Computed values

- Y2AuZnSi2 in P-6m2: vdW-DF-C09 (remark: without LO-TO splitting) highest Γ-point phonon frequency 357 cm⁻¹
- CsHSe in Pm: rev-vdW-DF2 (remark: without LO-TO splitting) highest Γ-point phonon frequency 2210 cm⁻¹
- NbAs (niobium arsenide) in I4₁md, No. 109, -1% biaxial strain in the (110) plane: vdW-DF3-opt2 (remark: without LO-TO splitting) highest Γ-point phonon frequency 281 cm⁻¹ [measured: unstrained NbAs (non-centrosymmetric body-centred tetragonal (NbAs type), I41md): highest zone-centre phonon = 268.2 cm⁻¹ (single crystal, 300 K, polarized micro-Raman)]
- Pd₂Ni₃Sn₂ in R-3m, No. 166: PBEsol (remark: without LO-TO splitting) highest Γ-point phonon frequency 226 cm⁻¹
- NaH₂N in P-42₁m, No. 113, -1.5% biaxial strain in the (001) plane, other dimensions held: LDA (remark: without LO-TO splitting) highest Γ-point phonon frequency 3212 cm⁻¹ [measured: unstrained NaH2N (Fddd): highest zone-centre phonon = 3258 cm⁻¹ (powder, 295 K, Raman spectroscopy)]
- Ga₄NAs₂Sb in I-4, No. 82: PBEsol (remark: without LO-TO splitting) highest Γ-point phonon frequency 507 cm⁻¹
- CaLa₂SiN in P4/mmm, No. 123: PBEsol (remark: without LO-TO splitting) highest Γ-point phonon frequency 355 cm⁻¹
- Bi₂Se₃ (bismuth selenide) in R-3c, No. 167: r2SCAN (remark: without LO-TO splitting) highest Γ-point phonon frequency 173 cm⁻¹ [measured: Bi2Se3 (R-3m): highest zone-centre phonon = 174.5 cm⁻¹ (single crystal, Raman scattering)]
- ZrRuRhGa in F-43m, No. 216, +2.25% shear strain between [110] and [001]: SevenNet-l3i5 (machine-learned potential) (remark: without LO-TO splitting) highest Γ-point phonon frequency 182 cm⁻¹
- ordered PtAl₀.₂₅Ga₀.₇₅Ge in P-43m, No. 215: MACE-MPA-0 (machine-learned potential) (remark: without LO-TO splitting) highest Γ-point phonon frequency 244 cm⁻¹
- hexagonal-diamond germanium in P6₃/mmc, No. 194, +1.2% biaxial strain in the (11-20) plane: AM05 (remark: without LO-TO splitting) highest Γ-point phonon frequency 282 cm⁻¹ [measured: unstrained Ge (4-layer polytype, P63/mmc): highest zone-centre phonon = 299 cm⁻¹ (powder, Raman)]
- ordered Ba₀.₂₅Sr₀.₇₅O in Pm-3m, No. 221, at 8 GPa: r2SCAN (remark: without LO-TO splitting) highest Γ-point phonon frequency 334 cm⁻¹
- ScCuSi in P6₃/mmc, No. 194, -0.8% biaxial strain in the (0001) plane: HSE06 (remark: without LO-TO splitting) highest Γ-point phonon frequency 362 cm⁻¹
- Rb₂SeBr₄ in I4/mmm, No. 139: r2SCAN (remark: without LO-TO splitting) highest Γ-point phonon frequency 167 cm⁻¹
- omega-phase niobium, +3% uniaxial strain along [1-100], other dimensions held: PBEsol (remark: without LO-TO splitting) highest Γ-point phonon frequency 187 cm⁻¹
- V2Au in C2/m: PET-OMat-S (machine-learned potential) (remark: without LO-TO splitting) highest Γ-point phonon frequency 282 cm⁻¹